tetragonal Ba3ZrTi2O9 [No. 123], (001) in-plane biaxial strain of +1% by rigid-ion Morse (force field) -> volume 13.7 A^3/atom
hexagonal InTe (indium monotelluride) [No. 194] by GW (G₀W₀@PBE) (remark: doubtful: the step to a band edge, which was taken from another method's bands, may not hold here) -> calculated electronic band gap 0.66 eV; vs expt.: InTe (P63/mmc): band gap 1.8 eV (film, 2 layers, scanning tunnelling spectroscopy)